Computed values

SOGGA run on In₄NSbPAs in Cm finished: cell volume per atom = 25 Å^3/atom
PBEsol run on Zr₂IrNi₃ in R3̄m finished: cell volume per atom = 14 Å^3/atom
rev-vdW-DF2 run on WTe₂ in P6̄m2 finished: cell volume per atom = 29 Å^3/atom
PET-MAD-S 1.6 (machine-learned potential) run on InAl₃As₄ in P4̄3m, -1.6% uniaxial strain along [001] finished: cell volume per atom = 24 Å^3/atom
r²SCAN+D3(BJ) run on TaNO in C2/m, -4.5% uniaxial strain along [001] finished: cell volume per atom = 13 Å^3/atom; vs expt.: unstrained TaNO (C2/m): volume 13.51 Å³/atom (diffraction)
BEEF-vdW run on NdInOSe₂ in P4/nmm, at 4.5 GPa finished: cell volume per atom = 21 Å^3/atom
r²SCAN+D3(BJ) run on InAl₃Sb₄ in P3m1, +2% biaxial strain in the (11-20) plane finished: cell volume per atom = 31 Å^3/atom
LDA run on Ti₂MoPd in Fm3̄m finished: cell volume per atom = 15 Å^3/atom